PW91 predicts that Ta3CN2 (space group Pmm2) (-2.4% uniaxial strain along [100]) has a N(E) within ~0.4 eV of EF of 0.242 states/eV per atom.
PBE gives Sn7Si9 (space group P3m1) (on the lattice of Ge7Si9) a N(E) within ~0.4 eV of EF of 0.220 states/eV per atom.
r²SCAN predicts that hexagonal Ni₃La₇ (space group P6₃mc) (+2% biaxial strain in (101̄0), no Poisson relaxation) has a N(E) within ~0.4 eV of EF of 1.069 states/eV per atom.
PBE predicts that zeta-Mn₂N has a N(E) within ~0.4 eV of EF of 0.771 states/eV per atom, a spin polarization P close to the Fermi level of 4.40 % and a largest atomic spin magnetic moment of 1.872 μ_B. Experiment gives it an ordered moment of 1.6 μB (orthorhombic, for Mn, 120 K).
WC gives tetragonal Nb₂Ti₃ZrN₆ (space group P4/mmm) a N(E) within ~0.4 eV of EF of 0.443 states/eV per atom.
rVV10 gives trigonal Re₂Ta₂SeTe₇ (space group P3m1) a N(E) within ~0.4 eV of EF of 0.742 states/eV per atom.
AM05 gives CrNbN2 (space group Fd-3m) a N(E) within ~0.4 eV of EF of 0.536 states/eV per atom, a spin polarization P close to the Fermi level of 17.32 % and a largest atomic spin magnetic moment of 2.179 μ_B.
WC predicts that tetragonal CoBe₁₂ (space group I4/mmm) (-0.5% biaxial strain parallel to (001)) has a N(E) within ~0.4 eV of EF of 0.164 states/eV per atom, an energy relative to the unstrained structure of 0.510 meV per atom and an avg. in-plane stress (+ = tension) of -2.138 GPa.
r²SCAN gives monoclinic Sn₄Ge₃Si₅ (space group Cm) (+2% biaxial strain parallel to (010)) a N(E) within ~0.4 eV of EF of 0.045 states/eV per atom.
LDA gives BeVMn (space group Ama2) a N(E) within ~0.4 eV of EF of 0.850 states/eV per atom.
r²SCAN predicts that orthorhombic AlB₅P₆ (space group Amm2) has a N(E) within ~0.4 eV of EF of 0.051 states/eV per atom.
PBEsol gives monoclinic Mo₅ZrN₆ (space group C2/m) (+3% biaxial strain in (010), no Poisson relaxation) a N(E) within ~0.4 eV of EF of 0.432 states/eV per atom, an energy relative to the unstrained structure of 45.97 meV per atom and an avg. in-plane stress (+ = tension) of 22.77 GPa.
r²SCAN gives orthorhombic Nb₂HfPb₃O₉ (space group Cmmm) (+2.4% biaxial strain parallel to (001)) a N(E) within ~0.4 eV of EF of 0.307 states/eV per atom and an avg. in-plane stress (+ = tension) of 8.002 GPa.
r2SCAN+rVV10 predicts that trigonal MoW₂TiS₈ (space group P3m1) has a N(E) within ~0.4 eV of EF of 0.114 states/eV per atom.
rSCAN gives tetragonal ordered Zr₀.₂₅Ti₀.₇₅Se₂ (space group P4̄m2) a N(E) within ~0.4 eV of EF of 0.290 states/eV per atom.
PBEsol predicts that trigonal InAgNi (space group P3m1) (using the NiCuIn cell parameters) has a N(E) within ~0.4 eV of EF of 0.454 states/eV per atom.
r²SCAN gives triclinic W₃Nb₂Ta (space group P1) a N(E) within ~0.4 eV of EF of 0.685 states/eV per atom and an energy relative to the Amm2 ordering of -3.913 meV per atom.
PBEsol gives monoclinic GaCuCd₄O₆ (space group P2/m) (remark: doubtful) a N(E) within ~0.4 eV of EF of 0.141 states/eV per atom.
optB88-vdW gives tetragonal Ta₁₁MgSi₈ (space group P4/m) a N(E) within ~0.4 eV of EF of 0.369 states/eV per atom.
PBE predicts that cubic Cr₄MgO₈ (space group F4̄3m) (+1% biaxial strain parallel to (001)) has a N(E) within ~0.4 eV of EF of 0.507 states/eV per atom, a spin polarization P close to the Fermi level of 99.95 %, a largest atomic spin magnetic moment of 2.087 μ_B, an energy relative to the unstrained structure of 1.262 meV per atom and an avg. in-plane stress (+ = tension) of 1.835 GPa.
PBE+D3(BJ) gives WMoS4 (space group Pm) (+2.4% biaxial strain in the (001) plane, other dimensions held) a N(E) within ~0.4 eV of EF of 0.325 states/eV per atom, an energy relative to the unstrained structure of 14.09 meV per atom and an avg. in-plane stress (+ = tension) of 5.057 GPa.
rSCAN predicts that rhombohedral Ti₄CaS₈ (space group R3̄m) (under uniaxial strain of +2% in the [112̄0] direction) has a N(E) within ~0.4 eV of EF of 0.468 states/eV per atom.
LDA gives TaMoC2 (space group C2/m) a N(E) within ~0.4 eV of EF of 0.435 states/eV per atom.
r²SCAN gives orthorhombic RuCa₂O₄ (space group Cmce) (+2% biaxial strain in (001), no Poisson relaxation) a N(E) within ~0.4 eV of EF of 0.222 states/eV per atom, a spin polarization P close to the Fermi level of -85.32 %, a largest atomic spin magnetic moment of 1.461 μ_B, an energy relative to the unstrained structure of 10.09 meV per atom and an avg. in-plane stress (+ = tension) of 6.550 GPa. Experimentally, unstrained RuCa2O4 (S-Pbca (insulating)) has an ordered moment of 1.3 μB (for Ru, neutron powder diffraction).
r2SCAN+D3(BJ) predicts that monoclinic MoW₃S₂Te₆ (space group Pm) (under uniaxial strain of -3.6% in the [100] direction) has a N(E) within ~0.4 eV of EF of 0.205 states/eV per atom, an energy relative to the unstrained structure of 15.70 meV per atom and a uniaxial stress (+ tensile, − compressive) of -5.744 GPa.
LDA predicts that orthorhombic MoW₂S₉ (space group Cmmm) has a N(E) within ~0.4 eV of EF of 0.655 states/eV per atom.
r²SCAN gives monoclinic Sn₄Cu₃Au₄Pd (space group C2/m) (at 1.5 gigapascals) a N(E) within ~0.4 eV of EF of 0.310 states/eV per atom.
PBE gives Pb2Si4C3Ge3 (space group P3m1) (at 1.5 GPa) a N(E) within ~0.4 eV of EF of 0.220 states/eV per atom.
PBEsol gives FePt3 (space group P4/mmm) (+0.5% biaxial strain in the (001) plane) a N(E) within ~0.4 eV of EF of 0.947 states/eV per atom, a largest atomic spin magnetic moment of 3.233 μ_B, an energy relative to the unstrained structure of 0.687 meV per atom and an avg. in-plane stress (+ = tension) of 1.507 GPa. Experimentally, unstrained FePt3 (phase not stated) has an ordered moment of 3.3 μB (for Fe).
PBE predicts that orthorhombic TiW₂HfO₈ (space group Cmmm) (under uniaxial strain of +1% in the [001] direction) has a N(E) within ~0.4 eV of EF of 0.423 states/eV per atom, an energy relative to the unstrained structure of 1.199 meV per atom and a uniaxial stress (+ tensile, − compressive) of 3.294 GPa.
PBEsol predicts that SnCSi2S8 (space group P3m1) (remark: doubtful) has a N(E) within ~0.4 eV of EF of 0.592 states/eV per atom.
optB86b-vdW predicts that tetragonal PdSe (space group P4₂/m) has a N(E) within ~0.4 eV of EF of 0.214 states/eV per atom.